formula & symmetry & case & functional & remark & result & experiment \\
\hline
Fe$_{2}$Ni & I4/mmm & - & PW91 & - & heat of formation -0.03 eV/atom & - \\
CoAg$_{3}$Cu$_{2}$ & P4mm & at 4.5 GPa & PBE & - & density of states within about 0.2 eV of the Fermi energy 0.717 states/eV per atom; near-E$_{F}$ spin polarization -58.15 %; max. atomic spin moment m$_{s}$ 1.613 μB & - \\
BaLa$_{2}$HfO$_{6}$ & R32 & - & MACE-MPA-0 (machine-learned potential) & - & volume 17.7 Å3/atom & - \\
Hf3Al5 & Pmmm & - & MACE-MPA-0 (machine-learned potential) & - & heat of formation -0.39 eV/atom & - \\
In$_{6}$As$_{5}$Sb & P3m1 & - & GFN1-xTB (tight binding) & without LO-TO splitting & highest phonon wavenumber at q = 0 (without LO–TO splitting) 237 cm^-1 & - \\
FePt$_{2}$Mn & P4/mmm & - & PBEsol & not the ground state & magnetic moment 1.65 μB per atom & - \\
Mo$_{6}$IrAu & Pm-3 & - & PET-OMAD-S (machine-learned potential) & - & Hill shear modulus 93.20 GPa; Young's modulus E in the Hill approximation 250.0 GPa; single-crystal elastic constant C11 461.2 GPa; single-crystal elastic constant C12 163.1 GPa; single-crystal elastic constant C44 67.41 GPa & - \\
Zr$_{3}$CrN$_{4}$ & C2/m & at 10 GPa & PBEsol & - & lattice parameter a 5.261 angstrom; lattice parameter b 3.058 angstrom; c 10.86 angstrom; theoretical density 7.255 g/cm3; average distance from each atom to its closest neighbor 2.201 angstrom; average of the 6 shortest interatomic distances from the Zr site 2.264 angstrom & - \\
Ag2I3 & R-3c & at 8 GPa & PBE+D3(BJ) & - & computed band gap 0.00 eV & - \\
Fe$_{5}$Co$_{4}$Ni & P4/mmm & - & RPBE & - & magnetic moment 2.16 μB per atom & Fe5Co4Ni (alloy, Im-3m): saturation moment per atom = 2.126 μB (300 K, VSM saturation at room temperature) \\
rocksalt indium monotelluride & - & -3% uniaxial strain along [001], other dimensions held & PW91 & - & density of states within about 0.2 eV of the Fermi energy 0.488 states/eV per atom; mean magnitude of the group velocity on the Fermi surface 9.209 10⁵ m/s & - \\
BiFeO3 & R3m & at 8 GPa & MACE-MPA-0 (machine-learned potential) & - & volume 12.5 Å3/atom & BiFeO3 (R3c) at ambient pressure: volume = 12.47 Å³/atom (295 K, diffraction) \\
AlN & F-43m & +1.6% biaxial strain in the (110) plane & PET-OMAD-S (machine-learned potential) & - & strain energy 6.961 meV/atom; average in-plane stress (σ$_{xx}$ + σ$_{yy}$)/2 (tensile > 0) 6.591 GPa & - \\
ErHf$_{2}$Zr & Pmm2 & - & PBEsol & - & magnetic moment 0.64 μB per atom & - \\
MnHgSSe & P3m1 & - & PBEsol & - & magnetic moment 1.24 μB per atom & - \\
MnPt$_{2}$Co$_{9}$ & P-3m1 & - & SevenNet-l3i5 (machine-learned potential) & - & single-crystal elastic constant C44 71.61 GPa; Poisson's ratio (Hill) 0.287; longitudinal sound velocity v$_{l}$ (polycrystalline) 5.135 km/s; isotropic aggregate V$_{S}$ 2.808 km/s; elastic Debye temperature θ$_{D}$ 411.5 K & - \\
TaSbO$_{5}$ & Pm & - & MACE-MPA-0 (machine-learned potential) & doubtful; without LO-TO splitting & highest phonon wavenumber at q = 0 (without LO–TO splitting) 854 cm^-1 & - \\
nickel monoboride & P6$_{3}$/mmc & +1% biaxial strain in the (0001) plane & PBEsol & without LO-TO splitting & highest phonon wavenumber at q = 0 (without LO–TO splitting) 1074 cm^-1 & - \\
ordered Mg$_{0.5}$Cd$_{0.5}$F$_{2}$ & Cmmm & - & GW (G0W0 from PBE) & - & computed band gap 7.64 eV & - \\
AlInGa4As6 & Cm & - & PBEsol & - & conduction-band effective mass 0.03 m_e & - \\
ordered InAs$_{0.625}$Sb$_{0.375}$ & Pm & - & PET-MAD-S 1.6 (machine-learned potential) & - & lowest zone-center optical phonon frequency (negative if imaginary) 35.49 cm^-1 & - \\
Ga$_{2}$YN$_{3}$ & Immm & on the lattice of Sc2YN3 & PBE & - & computed band gap 0.00 eV & - \\
ScIn$_{2}$AlO$_{6}$ & P-6m2 & - & r²SCAN+rVV10 & - & single-crystal elastic constant C33 298.8 GPa; single-crystal elastic constant C44 88.28 GPa; Poisson's ratio (Hill) 0.323; longitudinal sound velocity v$_{l}$ (polycrystalline) 7.221 km/s; isotropic aggregate V$_{S}$ 3.693 km/s; elastic Debye temperature θ$_{D}$ 541.3 K & - \\
YLiSi & P-62m & -3.6% biaxial strain in the (0001) plane, other dimensions held & PBEsol & - & strain energy 24.93 meV/atom; average in-plane stress (σ$_{xx}$ + σ$_{yy}$)/2 (tensile > 0) -5.986 GPa & - \\
MnPdGe & P-62m & spins ferromagnetic & PBE & - & density of states within about 0.4 eV of the Fermi energy 0.434 states/eV per atom; near-E$_{F}$ spin polarization -43.76 %; max. atomic spin moment m$_{s}$ 3.423 μB & - \\
Bi$_{2}$Te$_{2}$S & R-3m & +0.8% biaxial strain in the (0001) plane & HSE06 & - & computed minimum vertical band gap 0.351 eV & unstrained Bi2Te2S (R-3m): band gap = 0.22 eV (polycrystal, from the Seebeck coefficient against temperature) \\
Mo$_{3}$CrN$_{4}$ & P2/m & - & PBE & - & theoretical density 8.526 g/cm3; average distance from each atom to its closest neighbor 2.118 angstrom; lattice parameter a 4.899 angstrom; lattice parameter b 2.830 angstrom; c 5.561 angstrom; lattice angle β of the conventional cell 90.03 degrees & - \\
Hf$_{2}$CS MAX phase & - & - & LDA & doubtful: it includes the strain energy of another functional's geometry & heat of formation -1.61 eV/atom & - \\
SnGeSi$_{2}$O$_{8}$ & Imm2 & - & PBEsol & - & direction-averaged hole mass m$_{h}$ (harmonic mean) 1.316 m_e; Hill shear modulus 128.7 GPa; Young's modulus E in the Hill approximation 327.1 GPa; Poisson's ratio (Hill) 0.270; longitudinal sound velocity v$_{l}$ (polycrystalline) 8.573 km/s & - \\
CaPbHfTiO$_{6}$ & I-4 & - & PBE & - & lattice parameter a 5.610 angstrom; c 8.125 angstrom; theoretical density 7.397 g/cm3; average distance from each atom to its closest neighbor 2.108 angstrom & - \\
Re$_{2}$N$_{3}$F$_{3}$ & C2 & -0.75% uniaxial strain along [001] & PET-MAD-S 1.6 (machine-learned potential) & - & volume 12.6 Å3/atom & - \\
OsP2 & Pnnm & on the lattice of OsAs2 & GW (G0W0 from LDA) & - & computed band gap 0.52 eV & unstrained OsP2 (Pnnm): band gap = 1.13 eV (powder, 298 K, diffuse reflectance) \\